half-Heusler TiPtGe in F-43m by HSE06 => calculated band gap 1.65 eV
Na2Te in Fm-3m by HSE06 => calculated band gap 2.88 eV
Cu2Ga2Se3S in C2, monoclinic by HSE06 => calculated band gap 1.55 eV; vs experiment: CuGaS0.5Se1.5 (alloy, I-42d): band gap 1.87 eV (experimental value quoted from Samanta)
ZrSn2O6 in P-31m, trigonal by DD-RSH-CAM with spin-orbit coupling => calculated band gap 6.19 eV
KCa2LaF8 in P4/mmm, tetragonal by HSE06 => calculated band gap 8.90 eV
TlMn2S4 in P2/m, monoclinic by r2SCAN+U => calculated band gap 0.00 eV
RbCO2N4 in C2/c, monoclinic by G0W0 with spin-orbit coupling => calculated band gap 4.18 eV
lithium iodide in P6_3mc, hexagonal by HSE06 => calculated band gap 5.48 eV; vs experiment: LiI (P63mc): optical gap 6.12 eV (film, exciton spectrum)
BaGe2O5 in Cmce by HSE06 => calculated band gap 3.91 eV
alpha-quartz beryllium fluoride in P3_121, trigonal by r2SCAN0 => calculated band gap 12.20 eV
orthorhombic distrontium silicide in Pnma, orthorhombic by HSE06 => calculated band gap 0.82 eV
Mg3MnTe4 in P-43m, cubic by HSE06 => calculated band gap 3.14 eV
GaZr4Se8 in R-3m, rhombohedral by r2SCAN+rVV10 => calculated band gap 0.00 eV
Sc2NCl2 in P-3m1 by rev-vdW-DF2 => calculated band gap 0.00 eV
Ag2CdSiSe3S in P1, triclinic by HSE06 => calculated band gap 1.89 eV
LiCu2TaSe4 in P-42m, tetragonal by HSE06 => calculated band gap 2.43 eV